Calculated properties

DFT-PBE predicts that tetragonal MgGeO3 (magnesium metagermanate) (I4/mcm, #140) has an atomic volume of 10 Å³ per atom. In the lab, MgGeO3 (C2/c) shows a volume of 10.88 Å³/atom (293 K, diffraction).
rigid-ion Morse (force field) predicts that trigonal CoZnO2 (P3m1, #156) has an atomic volume of 12 Å³ per atom.